{"compound": "Cd₄HgTe₅", "space_group": "Cm", "method": "DFT (PBEsol)", "lattice constant a [Å]": 15.24, "lattice constant b [Å]": 4.600, "lattice constant c [Å]": 11.25, "density [g/cm³]": 6.238, "mean distance to the nearest neighbour [Å]": 2.812, "β of the conventional cell [°]": 119.6}
{"compound": "ZrNbO₄", "space_group": "P4̄m2", "system": "+0.75% biaxial strain in the (001) plane", "method": "DFT (PBEsol)", "energy relative to the unstrained cell [meV/atom]": 2.040, "mean in-plane stress, positive in tension [GPa]": 4.404}
{"compound": "Sr3Ga2O5Cl2", "space_group": "I4/mmm", "method": "PBE+D3(BJ)", "mean electron effective mass [m_e]": 0.32}
{"compound": "rock-salt KCl", "system": "at 2 GPa", "method": "DFT (r2SCAN)", "remark": "without LO-TO splitting", "highest zone-center phonon frequency [cm-1]": 176, "expt.": "KCl (Fm-3m) at ambient pressure: highest zone-centre phonon 145.4 cm⁻¹"}
{"compound": "InBNAs", "space_group": "P6̄m2", "method": "PET-OMat-S+D3(BJ) (machine-learned potential)", "volume [Å³/atom]": 18.5}
{"compound": "D023 ZrAl3", "space_group": "I4/mmm", "system": "at 10 GPa", "method": "DFT (PBEsol)", "density of states within about 0.2 eV of the Fermi level [states/eV per atom]": 0.257}
{"compound": "AgNaF₂", "space_group": "R3̄m", "method": "PBE+D3", "mean electron effective mass [m_e]": 0.55}
{"compound": "Na2MoO4", "space_group": "Fd-3m", "method": "DFT (PBEsol)", "lowest optical phonon at the zone centre (negative if imaginary) [cm⁻¹]": 113.2, "mean electronic relative permittivity": 2.940, "long-wavelength refractive index (mean over directions)": 1.715, "birefringence (extraordinary less ordinary index)": 0.000, "expt.": "refractive index 1.714 (powder, at 589 nm, grain immersion)"}
{"compound": "ZnSnN2", "space_group": "Cm", "method": "DFT (r2SCAN)", "volume [Å³/atom]": 13.6}
{"compound": "Mn3Co3AsSbP", "space_group": "P-6", "system": "at 7.5 GPa", "method": "PET-OMat-S (machine-learned potential)", "volume [Å³/atom]": 12.6}
{"compound": "tetragonal WO₃", "space_group": "P4/nmm", "method": "PET-OMAD-S (machine-learned potential)", "elastic constant C44 [GPa]": 57.97, "Poisson's ratio (Hill average)": 0.268, "longitudinal speed of sound in a polycrystal [km/s]": 6.576, "transverse speed of sound in a polycrystal [km/s]": 3.700, "elastic Debye temperature [K]": 509.6, "expt.": "WO3 (phase not stated): Debye temperature 380 K (1 to 55 K, calorimetric, heat capacity)"}
{"compound": "HfO₂", "space_group": "P4₂/nmc", "system": "+1.5% biaxial strain in the (001) plane", "method": "DFT (r2SCAN)", "remark": "doubtful", "hole mass (harmonic mean over directions) [m_e]": 1.696}
{"compound": "Tl₂Ga₂SeSTe₂", "system": "two-dimensional (2D) nanosheet", "method": "DFT (PBE)", "remark": "doubtful", "electron affinity [eV]": 4.04}
{"compound": "MgZnO2", "space_group": "P3m1", "system": "-2% biaxial strain in the (10-10) plane", "method": "DFT (r2SCAN)", "lattice constant c [Å]": 14.36, "density [g/cm³]": 5.455, "mean distance to the nearest neighbour [Å]": 2.078, "shortest distance from Zn to its first shell of neighbours [Å]": 2.096, "longest distance from Zn to its first shell of neighbours [Å]": 2.162, "strain normal to the (10-10) plane [%]": 1.409}
{"compound": "B2 AlNi", "method": "PET-MAD-S 1.6 (machine-learned potential)", "volume [Å³/atom]": 11.7, "expt.": "volume 11.96 Å³/atom (diffraction)"}
{"compound": "InBGaAl₂As₅", "space_group": "R3m", "system": "on the lattice of InBGaAl2P5", "method": "DFT (PBEsol)", "lowest optical phonon at the zone centre (negative if imaginary) [cm⁻¹]": 16.18}
{"compound": "Sc₂Fe₁₇C₃", "space_group": "R3̄m", "system": "-1.2% uniaxial strain along [0001]", "method": "revPBE", "density of states within about 0.4 eV of the Fermi level [states/eV per atom]": 1.042, "spin polarisation near the Fermi level [%]": -6.18, "largest spin moment on one atom [μB]": 2.321}
{"compound": "Al₃N₂P", "space_group": "P3m1", "method": "DFT (PBE)", "lattice constant a [Å]": 3.328, "lattice constant c [Å]": 8.450, "density [g/cm³]": 2.867, "mean distance to the nearest neighbour [Å]": 1.980}
{"compound": "Na₂O", "space_group": "Pn3̄m", "system": "on the lattice of Ag2O", "method": "hybrid DFT (HSE06)", "computed smallest direct gap [eV]": 1.971}
{"compound": "Ba₂NiWO₆", "space_group": "Fm3̄m", "method": "DFT (PBE)", "volume [Å³/atom]": 13.4, "expt.": "volume 13.12 Å³/atom (diffraction)"}
{"compound": "Hf₃Fe₅B₂", "space_group": "P4/mbm", "method": "DFT (PBE)", "volume [Å³/atom]": 12.2}
{"compound": "WReS2Te2", "space_group": "P-6m2", "method": "r2SCAN+D3(BJ)", "volume [Å³/atom]": 21.6}
{"compound": "Cs₂TaCl₆", "space_group": "Fm3̄m", "method": "DFT (PBE)", "Poisson's ratio (Hill average)": 0.288, "longitudinal speed of sound in a polycrystal [km/s]": 2.035, "transverse speed of sound in a polycrystal [km/s]": 1.111, "elastic Debye temperature [K]": 115.0}
{"compound": "Ir", "space_group": "Im3̄m", "method": "vdW-DF", "net magnetic moment [μB/atom]": 0.55}